Crystal; Symmetry; System; Functional; Remark; Result; expt.
Co₂Mn₇N₉; C2/m; -; r2SCAN, harmonic; -; "lowest Γ-point optical phonon frequency (r2SCAN, negative if imaginary) 119 cm⁻¹; ω_max(Γ) (r2SCAN, no LO-TO splitting) 491 cm⁻¹; lowest phonon frequency at cell-doubling wave vectors from r2SCAN (negative values denote imaginary modes) 64 cm⁻¹; largest-magnitude imaginary frequency in the r2SCAN phonon spectrum (shown as negative, 0 if none) 0 cm⁻¹; highest phonon frequency calculated with r2SCAN 543 cm⁻¹; average phonon frequency (r2SCAN) 323 cm⁻¹"; -
Cd₂Zn₃InGa₄As₅S₅; Pmm2; -; r2SCAN; -; "shear modulus of elasticity 34 GPa; Young's modulus 87 GPa"; -
BaHgSnP₂; Cc; temperature: 600, bands: hse06, carriers: holes, doping: 19; AMSET without the carriers' screening of phonons (r2SCAN's bands fitted to HSE06's, with spin-orbit coupling); -; "AMSET thermopower at 600 K for 10¹⁹ cm⁻³ hole doping 307 μV/K; AMSET-calculated p-type power factor maximized over carrier concentration at 600 K 7.3 μW/(cm K²); doping-optimised p-type AMSET power factor along the most favourable axis at 600 K 8.0 μW/(cm K²); p-type power factor anisotropy at 600 K (AMSET, best-axis peak over worst-axis value at the same doping) 1.4; peak p-type ZT at 600 K with an assumed lattice thermal conductivity 0.32"; -
NbON; Pca21; -; DD-RSH-CAM with spin-orbit coupling; -; calculated E_gap 2.4 eV; NbON (P21/c): optical gap 2.1 eV (at an unstated temperature, on a film)
VCoSi; F4̄3m; temperature: 300, bands: hse06, carriers: holes, doping: 19; AMSET without the carriers' screening of phonons (r2SCAN's bands fitted to HSE06's, with spin-orbit coupling); -; "μp at 300 K from AMSET 100 cm² V⁻¹ s⁻¹; AMSET-calculated p-type mobility at 300 K along the axis with the second-highest mobility 100 cm² V⁻¹ s⁻¹; ratio of POP to total scattering rate for holes in the pristine crystal at T = 300 K 84 %; polar optical phonon scattering rate of holes in the pure crystal at 300 K 11.5 per ps; hole drift mobility μ computed using AMSET at a carrier density of 10¹⁹ cm⁻³ and 300 K 69 cm² V⁻¹ s⁻¹; electrical conductivity σ computed with AMSET for 10¹⁹ cm⁻³ hole doping at 300 K 111 S/cm"; -
Ba2Hg(BO3)2; C2/m; -; r2SCAN0; without LO-TO splitting; maximum zone-center phonon frequency (no LO-TO splitting) 1304 cm⁻¹; -
MgZnTi₂O₆; R3; -; r2SCAN; -; "shear modulus of elasticity 81 GPa; Young's modulus 211 GPa"; -
HfAs2S2; P-3m1; -; r2SCAN+rVV10; -; "MFP below which phonons contribute 50% of κ_lat at 300 K (r²SCAN, BTE) 99.4 nm; 4ph scattering rate Γ_4ph normalised by the total rate for heat-carrying modes at 300 K (BTE with r2SCAN force constants) 17.0 %"; -
Li₂Ag₃; I4/mmm; -; r2SCAN; -; net spin moment 0.0 μB per atom; -
Rb₃MgTiBr₉; P6₃22; -; r2SCAN; -; calculated Kane energy at the minimum direct band gap 0.00 eV; -
Al₃Ti₄Ta₂NbO₂₀; C2/m; -; r2SCAN with the gap of HSE06, with independent particles; -; "extinction coefficient k of the film at 193 nm 1.00; Re(ñ) of the film at 193 nm 2.44"; -
SbAsS₃; Cmc2₁; -; rev-vdW-DF2; -; cell volume per atom 24 A^3/atom; -
Rb₂ZnSnSe₄; I4̄2m; -; r2SCAN; -; enthalpy of formation -1.0 eV atom⁻¹; -
rubidium lead trifluoride (011̄2); R3c; -; r2SCAN; -; surface energy per unit area 0.1 J m⁻²; -
MgGa5O8; P4332; -; r2SCAN; -; "minimum plasma frequency over polarization directions 2.91 eV; ratio of the second-largest to the largest principal plasma energy 1; solar-weighted absorptance of a planar surface 60 %; T_vis (daylight, 10 nm thick film) 95 %; LSPR quality factor −ε′/ε″ (λ = 633 nm) 0.00; power reflection coefficient at 633 nm 1 %"; -
Pd₁₂P₂H₅; P4mm; -; isotropic Eliashberg theory in PBEsol; -; Tc (isotropic Migdal–Eliashberg) 1.2 K; -
RhTe₃; Im3̄; -; r2SCAN; -; K0 77 GPa; -
Cs₃InSb₂; C2/m; -; r2SCAN; -; "shear modulus of elasticity 4 GPa; Young's modulus 11 GPa"; -
BaSeF; C2/m; -; r2SCAN; -; "calculated density 5.18 g/cm3; E_hull (compound itself excluded from the hull) 56 meV per atom; cohesive energy per atom 4.66 eV atom⁻¹; density of states at the Fermi level 0.06 per eV per atom"; -
YTi3O6; Ia-3; double counting: following, bands: r2scan, kelvin: 600, wavelength: 633; r2SCAN+DMFT at 600 K with no U on the anions; as a metal, which may be false; "paramagnetic band gap in the DMFT optical calculation 0.0 eV; reflectivity at 633 nm (DMFT) 10 %; DMFT-calculated linear absorption coefficient for 633 nm light 10.8 per μm; conductivity spectral weight from 0 to 0.5 eV in DMFT, normalised to its band-theory value 45 %; DMFT-calculated solar-weighted absorptance of the optically smooth metal 82 %; light transmittance τv (metal film, thickness 10 nm, DMFT) 85 %"; -
Ba10Ru6O31; P31m; -; r2SCAN; -; cell volume per atom 17 A^3/atom; -
TaBP₂O₉; P2/c; temperature: 300; Boltzmann equation in r2SCAN; -; "directionally averaged lattice thermal conductivity κL at 300 K from the r2SCAN phonon BTE 14.36 W/(m K); κ_lat along the lowest-conductivity axis (T = 300 K, r²SCAN) 8.71 W/(m K); maximum-to-minimum directional phonon thermal conductivity ratio at 300 K from the r²SCAN functional 2.5; r2SCAN average phonon linewidth-to-frequency ratio at 300 K 0.8 %; coherence fraction κC/(κP + κC) at 300 K from r2SCAN BTE calculations 2.39 %"; -
Ru4Te7Se; R3; -; HSE06; -; calculated E_gap 0.9 eV; -
TiSeS; P3m1; -; r2SCAN+rVV10; -; "calculated density 4.23 g/cm3; E_hull (compound itself excluded from the hull) 0 meV per atom; cohesive energy per atom 4.98 eV atom⁻¹; density of states at the Fermi level 0.06 per eV per atom"; -